Simulation summary

formula & space group & measured & theory & volume [Å³ per atom] \\
\hline
LuFe4Al8 & I4/mmm & volume = 14.77 Å³/atom (diffraction) & r2SCAN & 14.4 \\
Cu2MgSnTe4 & I-42m & - & PBEsol & 29.3 \\
NdFeSi3 & I4mm & - & r2SCAN & 16.4 \\
cubic perovskite SrTiO3 & - & volume = 11.85 Å³/atom (diffraction) & r2SCAN & 12.0 \\